Calculated properties

InAl3P3Sb [Pmm2], +1.5% biaxial strain in the (001) plane by DFT (PBEsol) -> elastic strain energy 3.159 meV atom⁻¹, mean biaxial stress (tension positive) 1.472 GPa
ordered Hg0.75Cd0.25Se0.5Te0.5 [Pmm2] by DFT (PBEsol) -> atomic volume 31.5 Å³/atom
Hf4GaC2Se [P-6m2] by r²SCAN+rVV10 -> average DOS within approximately ±0.2 eV of the Fermi level 0.194 states/eV per atom
NiAuSn2 [P-3m1] by r2SCAN meta-GGA -> room-temperature resistivity 10.7 μΩ-cm
TaAsS [P2_1/c] by r2SCAN meta-GGA -> atomic volume 18.8 Å³/atom
LaIr5Al2 [I4/mmm] by DFT (PBEsol) (remark: without LO-TO splitting) -> highest Γ-point phonon frequency 370 cm^-1
SnZnS2 [R3m], +0.75% biaxial strain in the (0001) plane by HSE06 hybrid DFT -> calculated energy band gap 1.60 eV
Mg2Pd3Zn [P4/mmm] by AM05 -> atomic volume 14.9 Å³/atom
zinc silicon nitride [R3m] by CAM-B3LYP -> calculated energy band gap 5.39 eV
AsNO [Cc] by AFQMC -> cohesive energy (E_coh) 3.781 eV/atom
MoSTe [Cm], uniaxial [010] strain of -1.5% by r²SCAN+D3(BJ) -> calculated energy band gap 0.90 eV
SrPtWO6 [P312] by HSE06 hybrid DFT (remark: without LO-TO splitting) -> highest Γ-point phonon frequency 792 cm^-1
Ca2Ge4As3P [Pm] by SCAN+rVV10 (remark: doubtful: it includes the strain energy of another functional's geometry) -> formation energy from the elements -0.44 eV/atom
tantalum tetraboride [P6_3/mmc] by HISS+SOC -> lowest optical phonon frequency at Γ (imaginary shown as negative) 107.9 cm^-1
ordered Rb0.5Na0.5CuSe [P-3m1] by r2SCAN meta-GGA -> ρ 4.770 g cm⁻³, mean NN distance 2.699 Å, lattice parameter a 4.144 Å, c 9.210 Å, average of the 12 shortest interatomic distances from the Rb site 3.544 Å
ordered K2S0.5Se0.5 [P4/mmm] by DFT (PBEsol) -> formation energy from the elements -1.08 eV/atom
MgZnO2 [P4/nmm], -3% biaxial strain in the (001) plane, other dimensions held by PET-OMat-S (machine-learned potential) -> elastic strain energy 22.35 meV atom⁻¹, mean biaxial stress (tension positive) -13.14 GPa
Rh3Al5 [P4mm], in the Ag3Al5 lattice by MS-B86bl -> calculated energy band gap 0.00 eV
ordered Ca2AuAs0.5P0.5 [P2/m] by HISS -> calculated minimum direct band gap 0.742 eV
La2PdZnAs2O2 [P-4m2], (110) plane strained biaxially by +2.4% by PBEsol+DMFT -> largest screened d-shell local moment in the paramagnetic phase 0.059 Bohr magnetons, highest instantaneous on-site magnetic moment of the d electrons 0.767 Bohr magnetons, m*/m_band 1.025
Ba2CoIn [R3m] by r²SCAN+rVV10 -> average DOS within approximately ±0.2 eV of the Fermi level 1.217 states/eV per atom, ⟨v_F⟩ 2.091 10⁵ m/s
TiNbO4 [I-4m2] by vdW-DF2 -> atomic volume 13.2 Å³/atom
ordered Hf0.5Zr0.5Mo2 [F-43m], in the HfZrCo4 lattice by DFT (PBEsol) -> lowest optical phonon frequency at Γ (imaginary shown as negative) 148.9 cm^-1
VCrB2 [Amm2] by DFT (PBEsol) -> lowest optical phonon frequency at Γ (imaginary shown as negative) 274.5 cm^-1
HgBr2 [Cmc21] by DFT-LDA (remark: doubtful: it relaxed to a cell whose proportions differ from the given one's by over 8%) -> atomic volume 27.9 Å³/atom; vs experiment: volume 32.73 Å³/atom (diffraction)
Pt3Al [P-6m2], in the Au3Al lattice by r2SCAN meta-GGA -> c-axis resistivity–mean free path product 17.78 10⁻¹⁶ Ω m²
NaLuPo2 [R-3m], +0.8% uniaxial strain along [11-20] by r2SCAN meta-GGA -> static dielectric constant ε_0 15.6
Hf2GaC [P63/mmc] by optB88-vdW -> average DOS within approximately ±0.2 eV of the Fermi level 0.293 states/eV per atom
ordered NaAlS1.5Se0.5 [C2] by MACE-MPA-0+D3(BJ) (machine-learned potential) -> bulk modulus B_0 37 GPa
L10 ZnPt [P4/mmm] by HSE06 hybrid DFT -> calculated energy band gap 0.00 eV
Y4NS3 [I4/mmm] by HSE12s -> calculated energy band gap 0.00 eV
SrAu3Ga2 [P6/mmm] by DFT (PBEsol) -> basal-plane resistivity scaling figure of merit (ρ_0λ) 16.83 10⁻¹⁶ Ω m², c-axis resistivity–mean free path product 9.829 10⁻¹⁶ Ω m², Poisson's ratio (Hill) 0.354, longitudinal acoustic velocity (polycrystalline average) 3.389 km/s, aggregate shear-wave velocity V_S 1.609 km/s, Debye temperature from elastic constants 197.9 K